Computed values

Within LDA, Zn_Mg (next to 3 Se and 1 Te) in Mg₂Cd₄Se₃Te₃ (space group Cm) (site fraction 1/6) (remark: doubtful: it includes the strain energy of another functional's geometry) is found to have a substitution energy of 1.54 eV.
the (1 1 0) Zr₃Ni₂Si₄ surface (space group C2/m) (10.8 Å thick film) was studied in r²SCAN, where its mean distance to the nearest neighbour equals 2.390 Å, its distance between the film's outermost nuclei equals 9.529 Å and its shortest distance between two atoms equals 2.197 Å.
Within vdW-DF3-opt2, Nb₂FePtSn₂ (space group I4̄2d) is found to have a volume of 18.8 Å³/atom.
Within PBEsol, neutral V_Mo in Sc₂MoCr (space group P4mm) (32-site supercell, all Δμ = 0 relative to the elemental phases) is found to have a defect formation energy of 2.77 eV.
Within r²SCAN, the (112̄0) GaBP₂ surface (space group P3m1) (7.0 Å thick film) is found to have a calculated band gap of 1.40 eV.
Mg₂ZrRh (space group P4mm) was studied in r²SCAN, where its density of states within about 0.2 eV of the Fermi level equals 0.657 states/eV per atom and its mean Fermi velocity equals 2.993 10⁵ m/s.
the (101̄0) Mg₅Bi surface (space group P6̄2m) (9.6 Å thick film) was studied in r²SCAN, where its work function equals 3.51 eV.
Neutral Laᵢ in LaPt₃Al₂ (space group Cmcm) (24-site supercell, all Δμ = 0 relative to the elemental phases) was studied in OFR2 (remark: doubtful: it includes the strain energy of another functional's geometry), where its defect formation energy equals 1.44 eV.
Mg₄Pd₅Sn₆ (space group Cm) was studied in HSE06, where its density of states within about 0.4 eV of the Fermi level equals 0.331 states/eV per atom.
Within optB88-vdW, the (1 1 0) Y₃PdZn₂ surface (space group P4/mmm) (5.0 Å thick film) is found to have a work function of 3.37 eV.
Ta₂W₄GaB₇ (space group C2) was studied in r²SCAN, where its energy of formation equals -0.22 eV/atom.
TiIrCoSi (space group F-43m) was studied in SevenNet-0 (machine-learned potential) (remark: not the ground state), where its elastic constant C11 equals 214.9 GPa, its elastic constant C12 equals 221.7 GPa and its elastic constant C44 equals 15.93 GPa.
Within PBEsol, LaRhGa4SiGe (space group P4mm) is found to have an energy of formation of -0.54 eV/atom.
ordered AlAs₀.₂₅Sb₀.₇₅ (space group P3m1) was studied in PBEsol+D3(BJ) (remark: doubtful: it includes the strain energy of another functional's geometry), where its energy of formation equals -0.08 eV/atom.
Within PBEsol, DyTl (space group Pm3̄m) is found to have a volume of 26.8 Å³/atom. Experiment gives it a volume of 26.22 Å³/atom (diffraction).
LaBiPbSnO6 (space group R3) was studied in PBEsol, where its energy of formation equals -1.90 eV/atom.